DFT results

With DFT-HSE06, we obtain for ordered GaAs0.6P0.4 in Imm2, no. 44 a computed band gap of 1.78 eV. Experiment gives GaAs0.6P0.4 (alloy, F-43m) a band gap of 1.91 eV (300 K).
Calculations on the (010) surface plane of NO2 in Pnma, no. 62 with r²SCAN+rVV10 yield a surface energy of 0.20 J/m².
With r²SCAN+U+rVV10, we obtain for Co2Sb2O5 in P2_1/c, no. 14 a computed band gap of 2.20 eV.
Calculations on CsNa2LaBi2 in Pbcm with DFT-r2SCAN yield a volume of 42.1 Å³ per atom.
With DFT-r2SCAN, we obtain for MgGeO3 in P63/mmc a density of 4.63 g/cm³, an energy above competing phases of 182 meV/atom and a cohesive energy of 4.99 eV/atom. Measurements on MgGeO3 (ilmenite, R-3) find a density of 4.97 g/cm³.
With DFT-r2SCAN, we obtain for Cu2RuO6 in P2/m, no. 10 a net magnetic moment of 0.00 μB per atom.
Calculations on Hf2SiO6 in P-1, no. 2 with DFT-r2SCAN yield a formation energy of -3.49 eV per atom.
With DFT-r2SCAN, we obtain for the (110) surface plane of ScAsO4 in I4_1md, no. 109 an ionization potential of 7.26 eV.